Li₂MgPb in Fm3̄m | SCAN | average volume per atom 19.1 Å3/atom [measured: volume 19.49 Å³/atom (diffraction)]
MnFe₂CoNi₈ in P4/mmm | DFT-PBE | average volume per atom 11.2 Å3/atom
La₂NiSiS₆ in P4/mmm, pressure: 5 GPa | PET-MAD-S 1.6 (machine-learned potential) | average volume per atom 18.3 Å3/atom
AgCu2Sn in Fm-3m | PET-MAD-S 1.6 (machine-learned potential) | average volume per atom 15.7 Å3/atom
TiGe in R-3m | PET-MAD-S 1.6 (machine-learned potential) | average volume per atom 16.4 Å3/atom
BiSb₃Se₂Te₄ in R3m | PBE+D3(BJ) | average volume per atom 30.2 Å3/atom
W₃MoTe₈ in Pm, pressure: 8 GPa | PBE+D3(BJ) | average volume per atom 22.1 Å3/atom
hcp Ta | DFT-PBEsol | average volume per atom 18.2 Å3/atom [measured: Ta (P-421m): volume 18.34 Å³/atom (diffraction)]
BaSrRuO₄ in I4mm, -3% (001) biaxial strain | DFT-PBEsol | average volume per atom 13.5 Å3/atom
rock salt CsCl, pressure: 3 GPa | PET-OMAD-S (machine-learned potential) | average volume per atom 35.4 Å3/atom [measured: CsCl (Fm-3m) at ambient pressure: volume 43.24 Å³/atom (diffraction)]
Bi₂Sb₂S₃Te₃ in Cm, -1% (010) biaxial strain | PBE+D3(BJ) | average volume per atom 28.2 Å3/atom
Ti₃WSi₈ in Cm | DFT-r2SCAN | average volume per atom 14.0 Å3/atom